DFT results

crystal, symmetry, system, functional, remark, result, lab value
wurtzite cadmium(II) selenide, -, "(101̄0) surface plane, 7.5-Å-thick slab", DFT (PBE), -, calculated minimum direct energy gap 1.344 eV, "bulk CdSe (hexagonal, P63mc): band gap 1.7 eV"
disilver sulfide, Pn3̄m, -, DFT (PBE), -, lattice parameter along the a axis 5.443 Å; calculated density 5.104 g/cc; average nearest-neighbor distance ⟨d_NN⟩ 2.357 Å; mean bond length at the S site for 4-fold coordination 2.357 Å, "Ag2S (acanthite, P21/c): density 7.24 g/cm³ (calculated from X-ray cell)"
InGa₂SbAs₂, P3m1, -, SevenNet-0 (machine-learned potential), -, ΔH_f -0.2 eV/atom, -
MoFe2B4, Immm, -, r2SCAN meta-GGA, -, "near-Fermi-level density of states (DOS, window half-width ≈ 0.2 eV) 0.397 states/eV per atom; spin polarization around the Fermi energy -44.73 %; largest local magnetic moment (spin contribution) 1.156 μB", -
MgAl, R3̄m, "(101̄0) surface plane, 6.2-Å-thick slab", PBE+D3(BJ), -, calculated E_gap 0.0 eV, "bulk MgAl (phase not stated): band gap 0 eV (metallic, no gap)"
ordered BaGe₀.₅Si₀.₅, Amm2, "(010) surface plane, 7.5-Å-thick slab", AM05, -, E_vac − E_F 1.9 eV, -
Ti₂PtNiGe₂, R3m, "(112̄0) surface plane, 4.1-Å-thick slab", DFT (PBEsol), -, surface formation energy 2.1 J/m2, -
SnGeS2Se2, Pm, -, PBE+D3(BJ), without LO-TO splitting, highest phonon wavenumber at q = 0 (without LO–TO splitting) 330 cm-1, -
HfZrCN, R3m, "(11-20) surface, 4.9 Å film", r2SCAN meta-GGA, -, "near-Fermi-level density of states (DOS, window half-width ≈ 0.2 eV) 0.325 states/eV per atom", -
ordered PbSe₀.₆Te₀.₄, C2/m, "(100) surface plane, 19.4-Å-thick slab", revPBE, -, E_vac − E_CBM 3.7 eV, -
ordered Ga₀.₂₅Al₀.₇₅As, P3̄m1, "(112̄0) surface plane, 5.6-Å-thick slab", r2SCAN meta-GGA, doubtful: it includes the strain energy of another functional's geometry, surface formation energy 0.6 J/m2, -
SrCaNbTiO₆, Pmmm, -, DFT-LDA, doubtful: it includes the strain energy of another functional's geometry, ΔH_f -3.4 eV/atom, -
θ-aluminum(III) oxide, -, "(100) surface plane, 17.4-Å-thick slab", PW91, -, valence band maximum below the vacuum level 7.0 eV, -
indium monobismuthide, F4̄3m, -, DFT (PBEsol), -, cell volume per atom 38 Å³ per atom, InBi (P4/nmm): volume 29.88 Å³/atom (diffraction)
aluminium nitride, -, "(101̄0) surface plane, 10.8-Å-thick slab", SCAN, -, E_vac − E_CBM 2.8 eV, AlN (P63mc): electron affinity 1.9 eV
Nb₂WCN₂, P3m1, "neutral N vacancy (next to 3 Nb and 3 W), periodic cell with 24 atoms", DFT (PBE), -, mean outward displacement of first-shell atoms from the defect site 0.005 Å; maximum atomic displacement in the host lattice 0.019 Å, -
TiTaNi₄, F4̄3m, "neutral Ni-on-Ta antisite, periodic cell with 24 atoms", DFT (PBE), -, "near-Fermi-level density of states (DOS, window half-width ≈ 0.4 eV) 1.138 states/eV per atom", -
Cd₅ZnS₃Se₃, P3m1, "Sb incorporated on the S sublattice (next to 4 Cd), 1 of 9 replaced", DFT-LDA, -, substitution energy 2.6 eV, -
3R-tungsten(IV) sulfide, R3m, "sheet, 5 ML", HSE06 hybrid DFT, -, calculated E_gap 1.5 eV, "WS2 (3-layer polytype, R3m): optical gap 1.7 eV (nanostructure, 2 layers, photoluminescence)"
GeSi₂N₄, Imma, "O incorporated on the N sublattice (next to 1 Ge and 3 Si), 1 of 16 replaced", DFT (PBEsol), -, lattice parameter along the a axis 5.613 Å; lattice parameter b 5.612 Å; c 7.942 Å; mean dopant-site bond length (CN = 4) 2.016 Å; change in average atomic volume 1.000 %, -
LaSi₂NbO₈, I4̄m2, "neutral Si vacancy (site 2 of 2), 36-atom supercell, elemental reference states", PET-OMat-S+D3(BJ) (machine-learned potential), -, formation energy E_f 9.5 eV, -
MoAsI, R3m, "sheet, 5 ML", PBE+D3(BJ), -, average nearest-neighbor distance ⟨d_NN⟩ 2.625 Å; thickness between the outermost atoms 29.08 Å; mean interlayer spacing ⟨d⟩ 6.370 Å, -
HfZrNbN₃, P3m1, "(112̄0) surface plane, 6.4-Å-thick slab", r2SCAN meta-GGA, doubtful: it includes the strain energy of another functional's geometry, surface formation energy 2.7 J/m2, -
AuBe, P2₁3, -, DFT-LDA, -, "near-Fermi-level density of states (DOS, window half-width ≈ 0.2 eV) 0.272 states/eV per atom", -